We ran vdW-DF on trigonal ordered GaSe$_{0.75}$S$_{0.25}$ (P3m1) and found that its effective mass of electrons is 0.14 m_0.
We ran r2SCAN on B1 cesium fluoride and found that its mean atomic volume is 27.2 Å3/atom. In the lab, it shows a volume of 27.11 Å³/atom (diffraction).
When PbSiGe2 (Pmm2) (+2.25% shear strain between [100] and [001]) is calculated with PBEsol, the mean nearest-neighbor separation is 2.508 angstrom, the shortest center-to-vertex distance in the Pb coordination polyhedron is 2.639 angstrom and the longest Pb bond length in the first coordination shell is 2.688 angstrom.
When anatase hafnium oxide (I4$_{1}$/amd) is calculated with PBE, the mean atomic volume is 14.3 Å3/atom. In the lab, HfO2 (P21/c) shows a volume of 11.53 Å³/atom (diffraction).
When trigonal SnCd$_{2}$Se$_{2}$Te (P3m1) (on the lattice of SnGe2Se2Te) is calculated with rev-vdW-DF2, the calculated band gap is 0.00 eV.
When orthorhombic HfVN$_{2}$ (Pmmn) is calculated with PBE, the mean atomic volume is 10.2 Å3/atom.
When cubic ordered Sn$_{0.125}$Si$_{0.875}$ (P$\bar{4}$3m) (+0.5% uniaxial strain along [110]) is calculated with PBEsol, the E$_{strained}$ − E$_{unstrained}$ is 0.224 meV atom⁻¹ and the axial stress under uniaxial loading (tensile positive) is 0.672 GPa.
We ran HSE06@PBE on monoclinic Ge$_{2}$Bi$_{2}$Te$_{5}$ (Cm) (+2.25% uniaxial strain along [100]) and found that its calculated direct band gap is 0.646 eV.